DFT results

HgTc₂O₈ (mercury technetium oxide) (space group P3̄) by vdW-DF3-opt2 → theoretical band gap 2.3 eV
Cu3TaTe3S (space group R3m) by DFT-HSE06 → theoretical band gap 1.7 eV
Rb₂LiSb (rubidium lithium antimonide) (space group P6₃/mmc) by HSE06+D3 → theoretical band gap 1.3 eV
GaSiSe (space group R3̄m) by DFT-HSE06 → theoretical band gap 1.6 eV
La2InO2 (space group I4/mmm) by DFT-HSE06 → theoretical band gap 0.1 eV
Al2Si4O10(O2) (space group P-1) by GW (G0W0 from r2SCAN) → theoretical band gap 8.1 eV
Cs₅SnSbP₂ (space group Pnma) by DFT-HSE06 → theoretical band gap 1.4 eV
LaN (lanthanum nitride) (space group R3m) by DFT-HSE06 → theoretical band gap 1.7 eV
MnV₅O₁₂ (manganese vanadium oxide) (space group C2) by r2SCANh → theoretical band gap 1.3 eV
α-GaGeTe by DFT-HSE06 → theoretical band gap 0.9 eV
titanite (CaTiSiO₅) (space group C2/c) by DFT-HSE06 → theoretical band gap 4.7 eV
CoHf₃Ti₃TaO₁₆ (space group P1) by DFT-HSE06 → theoretical band gap 3.7 eV
Cs₂PbSbF (space group R3m) by DFT-HSE06 → theoretical band gap 0.9 eV
BaSrSn₂Ge₂Sb₂As₂ (space group P4₂) by DFT-HSE06 → theoretical band gap 0.3 eV
baddeleyite-type TaON by r2SCANh → theoretical band gap 3.1 eV; vs measured: band gap = 2.4 eV (powder, diffuse reflectance)
Pb₄Hf₃TiO₁₂ (lead hafnium titanium oxide) (space group Cm) by DFT-r2SCAN → theoretical band gap 3.3 eV